First-principles data

HSEsol gives anatase (titanium dioxide) a theoretical min. direct gap of 3.860 eV. Measurements on TiO2 (I41/amd) find a smallest direct gap of 3.5 eV (anatase). PET-OMat-S+D3(BJ) (machine-learned potential) gives Cd$_2$HgS$_3$ [P3m1, trigonal] a mean atomic volume of 25.4 A^3/atom. DFT (PBEsol) gives cubic barium zirconate [Pm-3m, cubic] (-2.4% uniaxial strain along [110]) a strain energy of 6.590 meV atom⁻¹ and a uniaxial stress (tension positive) of -5.834 GPa. AM05 gives ZnSiPBi [R3m] a heat of formation of 0.32 eV atom⁻¹. DFT (PBEsol) gives an atomically thin sheet of germanium diselenide an electron work function of 5.54 eV. DFT (PBE) gives CaZrAg2Pb2 [P-62m] (at 6 GPa) a change in cell volume of -7.649 %. HSE06@PBE gives SiO2 [Ima2] a theoretical energy band gap of 7.44 eV. Measurements on SiO2 (P3221) find an optical gap of 8.5 eV (the onset of absorption, not the exciton's peak, at 80 K, by optical absorption, on a single crystal). DFT (r2SCAN) gives ScPb$_2$NbO$_6$ [Pmm2, orthorhombic] (+1.6% uniaxial strain along [010]) (remark: doubtful) a hole eff. mass (directional harmonic avg.) of 0.572 m₀. DFT (PBE) gives ZrCuAl$_4$ [Cmme, orthorhombic] an electronic density of states near the Fermi level (within about 0.4 eV) of 0.548 states/eV per atom. DFT (PBEsol) predicts that CuAl2-type CrSb2 [I4/mcm] (spins alternating (001) planes) has a net spin moment of 0.00 Bohr magnetons per atom. Measurements on CrSb2 (I4/mcm) find a saturation moment per atom of 0.4 μB (saturation moment). SevenNet-l3i5 (machine-learned potential) gives Mg$_3$PAs [Pmm2, orthorhombic] (+3% biaxial strain in the (010) plane, other dimensions held) a strain energy of 15.93 meV atom⁻¹ and a mean biaxial stress (tension positive) of 3.454 GPa. HSE06@PBE gives GaGeTaO$_6$ [P4$_2$nm, tetragonal] (at 7.5 GPa) a theoretical energy band gap of 4.10 eV. MACE-MPA-0 (machine-learned potential) predicts that Pt$_3$NiGeSi$_3$ [Pm, monoclinic] (+2% uniaxial strain along [100]) has a strain energy of 2.698 meV atom⁻¹ and a uniaxial stress (tension positive) of 2.821 GPa. PBE+U gives Cs$_2$MnFeF$_8$ [P2$_1$/c, monoclinic] a mean atomic volume of 17.5 A^3/atom. PBE+U predicts that Eu$_3$Zn$_4$Si$_4$ [Immm, orthorhombic] has a mean atomic volume of 21.1 A^3/atom. DFT-LDA gives a sheet of NaSbBr4 (on the lattice of AgSbBr4) (remark: doubtful) a hole eff. mass (directional harmonic avg.) of 1.941 m₀. DFT (r2SCAN) predicts that MgS [P3m1] (+2% biaxial strain in the (0001) plane) has an ε(0) of 6.5. Measurements on unstrained MgS (rock salt, Fm-3m) find a static permittivity of 11. PBE+D3(BJ) gives HfTeSe [P-3m1, trigonal] an electronic density of states near the Fermi level (within about 0.4 eV) of 0.236 states/eV per atom. DFT (PBE) predicts that SnSi$_6$C$_7$ [R3m, rhombohedral] has an electron effective mass of 0.45 m₀. GW (G₀W₀@PBE) predicts that zinc-blende GaN [F-43m] (+0.75% biaxial strain in the (001) plane) has a theoretical energy band gap of 2.51 eV. As measured, unstrained GaN (zincblende, F-43m) has a band gap of 3.3 eV (0 K, direct). PET-MAD-S 1.6 (machine-learned potential) gives TaW [P2/m, monoclinic] (+0.5% uniaxial strain along [100]) a strain energy of 0.267 meV atom⁻¹ and a uniaxial stress (tension positive) of 1.007 GPa. PET-OMAD-S+D3(BJ) (machine-learned potential) gives Sn$_2$S$_3$Se [P3m1, trigonal] (+1.5% biaxial strain in the (0001) plane, other dimensions held) a strain energy of 4.823 meV atom⁻¹ and a mean biaxial stress (tension positive) of 2.271 GPa. optB88-vdW gives CuBiNF [P3m1, trigonal] an electron effective mass of 0.75 m₀. DFT (r2SCAN) gives HZO [Pmn2$_1$, orthorhombic] (at 20 GPa) an a-axis lattice constant of 3.178 Å, a cell parameter along the b axis of 9.451 Å, a length of lattice vector c of 4.610 Å, a ρ$_{calc}$ of 8.003 g/cc and a mean nearest-neighbor separation of 2.032 Å.